DFT results

According to GW (G0W0 from r2SCAN), Sr$_{5}$Nb$_{4}$O$_{15}$ (P$\bar{3}$c1, trigonal) has a calculated minimum direct energy gap of 4.81 eV, a QP weight at the VBM of 0.75, a Z$_{CBM}$ of 0.79, a calculated band gap with SOC of 4.76 eV and a calculated smallest direct gap including spin–orbit coupling (SOC) of 4.79 eV. In experiments on Sr5Nb4O15 (P-3c1), the band gap is 4.04 eV (powder, diffuse reflectance onset) and the optical gap is 4.04 eV (at an unstated temperature, from the onset of diffuse reflectance, on a powder).

At the r2SCAN shifted to the HSE06 gap level, Li$_{2}$HfTiPt$_{2}$Ga$_{2}$ (P$\bar{4}$m2, tetragonal) shows a refractive index perpendicular to the c axis at 589 nm of 5.58 and a refractive index n$_{c}$ at 589 nm of 5.34.

According to r2SCAN meta-GGA, AcCoH$_{6}$ (R$\bar{3}$m, rhombohedral) has an energy separation ΔE to the next valence band of 0.06 eV.

According to r2SCAN meta-GGA, Ba$_{6}$RhIn$_{2}$ (P2$_{1}$/c, monoclinic) has a volume per atom of 46.6 Å^3/atom.

According to r2SCAN+rVV10, C20H14MnO10 (P-1) has an E$_{hull}$ of 192 meV/atom, an E$_{coh}$ of 5.37 eV atom⁻¹ and a crystallographic density D$_{x}$ of 1.86 g/cm³.

At the r2SCAN meta-GGA level, PdPt (I41/amd) shows a bare plasma frequency ω$_{pl}$ of 6.35 eV, a v$_{F}$,rms of 4.42 ×10⁵ m/s, a resistivity–mean free path product (ρλ) of 6.57 ×10⁻¹⁶ Ω m², a min. plasma freq. of 5.85 eV, a largest principal value of ω$_{p}$ of 6.58 eV and a ρλ product along the best axis of 6.23 ×10⁻¹⁶ Ω m².

According to r2SCAN meta-GGA, samarium disilicate (Sm$_{2}$Si$_{2}$O$_{7}$) (P2$_{1}$/c, monoclinic) has a modulus of rigidity of 55.0 GPa, a Young's modulus E of 142 GPa, a Poisson's ratio (μ) of 0.29, a crystallographic density D$_{x}$ of 5.89 g/cm³, a K of 111 GPa and a universal elastic anisotropy (A$_{U}$) of 1.5. Measurements on Sm2Si2O7 (P21/c) find a density of 5.2 g/cm³ (monoclinic).

According to r2SCAN meta-GGA, caesium hexafluorotitanate (Cs$_{2}$TiF$_{6}$) (P$\bar{3}$m1, trigonal) has a ∂E$_{g}$/∂p of 19.8 meV/GPa, a calculated band-gap deformation potential dE_g/d ln V of -0.49 eV, a calculated slope of the minimum direct gap vs. ln(V/V$_{0}$) of -0.48 eV and a K of 24.9 GPa.